Computed values

At the GW (G0W0 from PBE) level, cubic perovskite PbSnO$_3$ (Pm$\bar{3}$m, cubic) shows a computed band gap of 2.17 eV. Experimentally, PbSnO3 (Fd-3m) has a band gap of 2.8 eV (powder, UV-vis diffuse reflectance).